DFT results

With PET-MAD-S 1.6 (machine-learned potential), we obtain for tetragonal RaTe3 (space group P-42_1m) (remark: doubtful: it relaxed to a cell whose proportions differ from the given one's by over 8%) an elastic stiffness c44 of 18.06 GPa, a Voigt-Reuss-Hill Poisson ratio ν_VRH of 0.258, a polycrystalline longitudinal elastic wave velocity vl of 2.640 km/s, a transverse wave speed cT in a polycrystalline solid of 1.508 km/s and an elastic-constant Debye temperature TD of 147.3 K.

With GGA-PBEsol, we obtain for VGe (space group P213) a resistivity ρ at 300 K of 27.2 μΩ·cm.

Calculations on triclinic ordered Zn1.5Cd0.5InPN4 (space group P1) with HSE yield an E_f of -0.28 eV atom⁻¹.

Calculations on tetragonal TlGe2Sb (space group I-42d) with r²SCAN yield an average volume per atom of 30.2 Å³/atom.

Calculations on tetragonal Na3ReO4 (space group I-42m) with LDA yield a lowest optical-branch frequency at the BZ center (negative for an imaginary mode) of 112.5 cm^-1, an average high-frequency dielectric constant of 3.581, a directionally averaged long-wavelength refractive index of 1.892 and an optical birefringence (extraordinary minus ordinary) of -0.111.

As measured, Ta3Sb (Pm-3n) has a band gap of 0 eV (a metal, no gap). With HSE, we obtain for A15 Ta3Sb a computed E_gap of 0.00 eV.

Calculations on triclinic GaBr2I (space group P-1) (P = 2 GPa) with HSE06+D3 yield a lowest optical-branch frequency at the BZ center (negative for an imaginary mode) of 37.13 cm^-1.

With HSE, we obtain for trigonal Nb6CN2 (space group P-31m) a computed E_gap of 0.00 eV.

Calculations on Ni2As (space group Immm) with HSE yield a computed E_gap of 0.00 eV.

In experiments on unstrained AgC2N3 (Pnma), the volume is 14.53 Å³/atom (diffraction). With GGA-PBEsol, we obtain for trigonal silver(I) dicyanamide (under uniaxial strain of +2% in the [1-100] direction) (remark: doubtful: two programs disagree under PBEsol) an average volume per atom of 14.7 Å³/atom.

With GGA-PBEsol, we obtain for PtIrSi (space group P4/nmm) a lowest optical-branch frequency at the BZ center (negative for an imaginary mode) of 28.19 cm^-1.

Calculations on triclinic ZnTlAlSeTe3 (space group P1) with SevenNet-l3i5 (machine-learned potential) yield a lowest optical-branch frequency at the BZ center (negative for an imaginary mode) of 48.74 cm^-1.